r²SCAN run on cubic LuPtRuSc in F-43m finished: heat of formation = -0.96 eV atom⁻¹
r²SCAN run on YNbGe in P4/nmm finished: max. atomic moment = 0.23 μB, μ_0M_s = 0.13 T, Fermi-level spin polarization magnitude = 42 %, energy by which FM order is favored over the best competing order = 7 meV per magnetic atom
HSE06 run on rhombohedral LaO₆Ra₂Ta in R-3 finished: theoretical bandgap energy = 5.07 eV
PET-OMAD, anharmonic (SCPH) (on a structure that the potential relaxed and DFT didn't) run on Na3As in Fm-3m, temperature: 300 finished: static frequency of the softest supercell mode at 300 K from SCPH with an MLIP = 24 cm-1, static ω of the softest cell-doubling phonon (T = 300 K, SCPH, ML potential) = 24 cm-1, static SCPH frequency of the lowest zone-center optical mode (when polar) at 300 K using an MLIP = 90 cm-1, SCPH anharmonicity score at 300 K computed with a machine-learned interatomic potential = 0.38, MLIP-based SCPH lattice vibrational free energy at 300 K = -46.1 meV atom⁻¹, dynamical stabilization temperature (SCPH, machine-learned potential) = 60 K
PBEsol run on hexagonal Cd₂HgMg₆ in P-62m finished: ρ(300 K) = 9.8 μΩ cm
HSE06 run on Na2B2O3(OH)2 in P2/c (remark: without LO-TO splitting) finished: ω_max(Γ) = 3051 cm-1
PBEsol run on hexagonal GaNi₄Sr in P-6m2 finished: ρ_ph(300 K) along the most conductive axis = 20.08 μΩ cm, ratio of the largest to the smallest principal resistivity = 1.46, ρ_ph(77 K) from Ziman's resistivity formula = 3.78 μΩ cm, relative temperature coefficient of the electron-phonon resistivity, d(ln ρ)/dT, at 300 K = 0.365 % per K, Drude scattering time τ at 300 K = 19.8 fs, Drude plasma frequency ω_p from PBEsol = 3.12 eV
PBE+D3 run on rhombohedral Bi₂Te₃ in R-3m finished: mean atomic volume = 33.7 Å3/atom [expt.: volume = 33.87 Å³/atom (diffraction)]